Simulation summary

The (11-20) facet of La2Ag2SiSn in P3m1, no. 156 (9.3 Å film) was studied in HSE06, where its work function Φ equals 3.4 eV.
The (100) facet of RhAgTe4 in P2/m, no. 10 (15.4 Å film) was studied in MVS (remark: doubtful), where its work function Φ equals 5.4 eV.
The (001) facet of A15 Fe in Pm-3n, no. 223 (9.4 Å film) was studied in r2SCAN+rVV10, where its work function Φ equals 3.9 eV. Measurements on Fe (Im-3m) find a work function of 4.67 eV ((001) face).
A (001)-oriented film of Au3In (about 10 Å thick, with Sb for the outermost In) was studied in PBEsol, where its work function Φ equals 4.7 eV.
Within PBEsol, a (10-10)-oriented film of Ca2Ag (about 7 Å thick, with Sr for the outermost Ca) is found to have a work function Φ of 2.5 eV.
Within vdW-DF-cx, a sheet of HfSeTe in Cm (2 layers) (remark: doubtful) is found to have a work function Φ of 5.0 eV.
The (10-10) facet of TaIrRh in P6_3/mmc, no. 194 (11.4 Å film) was studied in rMS-RPBEl, where its work function Φ equals 3.8 eV.
Within LDA, a (10-10)-oriented film of ScCoGe (about 11 Å thick (on the ordered crystal's own axes)) is found to have a work function Φ of 3.5 eV.
The (10-10) facet of La3Au2Ag3 in P-62m, no. 189 (6.4 Å film) was studied in PBEsol, where its work function Φ equals 3.2 eV.
Within r²SCAN, the (110) facet of FeIrCo4 in Pmmm, no. 47 (8.2 Å film) (remark: not the ground state) is found to have a work function Φ of 5.2 eV.
Within LDA, the (101) facet of Cs2VCl4Br2 in I4/mmm, no. 139 (11.9 Å film) is found to have a work function Φ of 5.4 eV.
A (110) film of RuB2 (about 7 Å thick, with C for the outermost B) was studied in r²SCAN, where its work function Φ equals 5.4 eV.
The (11-20) facet of Pb2Cd2SnSe5 in R-3m, no. 166 (6.3 Å film) was studied in PBEsol, where its work function Φ equals 4.4 eV.
The (110) facet of Heusler ScAu2Al (4.6 Å film) was studied in MS-B86bl, where its work function Φ equals 3.9 eV.
The (110) facet of RuCoGa2 in Fm-3m, no. 225 (8.3 Å film) was studied in LDA, where its work function Φ equals 5.1 eV.
Within r²SCAN, the (110) surface of Zr2Ti2N3 in C2/m (9.0 Å film) is found to have a work function Φ of 3.2 eV.
A (10-11)-oriented film of Pt2PdIn4 (about 7 Å thick (on the ordered crystal's own axes), with Mg for the outermost In) was studied in WC, where its work function Φ equals 3.7 eV.
Within PBEsol, a (001)-oriented film of LaAlGe2 (about 7 Å thick (on the ordered crystal's own axes), with Co for the outermost Al) is found to have a work function Φ of 3.9 eV.
The (100) surface of Sc2Ti2Sn2O in I4/mmm (4.1 Å film) was studied in r²SCAN, where its work function Φ equals 3.4 eV.
The (010) facet of V3Cu in Cmmm, no. 65 (9.7 Å film) was studied in HSE06, where its work function Φ equals 4.4 eV.
A nitrogen-on-oxygen substitution in a sheet of OsTlOCl4 (1 in 4) was studied in HSE12s+SOC, where its work function Φ equals 7.1 eV.
The (101) facet of WPt5Zn4 in P4/mmm, no. 123 (8.3 Å film) was studied in HSE03, where its work function Φ equals 4.9 eV.
Within r²SCAN, the (001) surface of Au6Cu5In in P2/m (6.6 Å film) is found to have a work function Φ of 5.0 eV.
Within HSE06, the (11-20) facet of MgYPt2Si2 in P-3m1, no. 164 (10.5 Å film) is found to have a work function Φ of 4.3 eV.